Computed values

We ran r²SCAN on Na2Mn5As4 (R-3m) and found that its V/N is 20.2 Å³ per atom.
When SmAlO3 (Pnma) is measured, the volume is 10.46 Å³/atom (diffraction). We ran PBE on SmAlO3 (R-3c) and found that its V/N is 10.7 Å³ per atom.
When MnUO4 (Imma) is measured, the volume is 13.06 Å³/atom (diffraction). We ran PBE+U on manganese monouranate (Cmmm) and found that its V/N is 13.6 Å³ per atom.
We ran r2SCAN+rVV10 on Cs2PdF4 (C2/m) and found that its V/N is 21.8 Å³ per atom.